How well do first-principles methods describe YOCl (P4/nmm)?

Lattice constant a: lab: 3.895 Å (powder X-ray diffraction); 3.903 Å (PbFCl type); 3.89 Å (PbFCl type) | calculated: DFT-LDA 3.828 Å